Simulation summary

1. PtBi2 [P-3m1], started as P-3m1: DFT (LDA) atomic volume 25.6 Å³ per atom [experiment: PtBi2 (Pa-3): volume = 25.09 Å³/atom (diffraction)]
2. Pb2GaSbO6 [P4/mmm], +2% biaxial strain in the (100) plane: DFT-PBE atomic volume 13.4 Å³ per atom
3. YLuAl2O6 [P-3m1], +2.4% uniaxial strain along [0001]: DFT-r2SCAN atomic volume 11.6 Å³ per atom
4. Mg4SeTe3 [No. 115], +0.75% biaxial strain parallel to (100): DFT-PBEsol atomic volume 31.7 Å³ per atom
5. Sn3P4 (tin phosphide) [No. 176]: PET-MAD-S 1.6 (machine-learned potential) atomic volume 29.7 Å³ per atom
6. PdSe2O5 [No. 15]: rev-vdW-DF2 atomic volume 14.5 Å³ per atom [experiment: volume = 14.49 Å³/atom (193 K, diffraction)]
7. cubic magnesium peroxide, -0.5% biaxial strain parallel to (110): DFT (LDA) atomic volume 9.0 Å³ per atom
8. Hf2ZrGeO8 [P2]: DFT-PBE atomic volume 13.4 Å³ per atom
9. BaCaTi2O6 (barium calcium titanium oxide) [No. 99], +3% biaxial strain parallel to (001): MACE-MPA-0 (machine-learned potential) atomic volume 12.8 Å³ per atom
10. GeSi5 [No. 51]: GFN1-xTB (tight binding) atomic volume 22.4 Å³ per atom
11. Na6SiWO8 [No. 3], +0.5% biaxial strain parallel to (100): PET-OMAD-S (machine-learned potential) atomic volume 11.9 Å³ per atom
12. Cd4Mg3ZnTe8 (cadmium magnesium zinc telluride) [No. 119]: MACE-MPA-0+D3(BJ) (machine-learned potential) atomic volume 33.5 Å³ per atom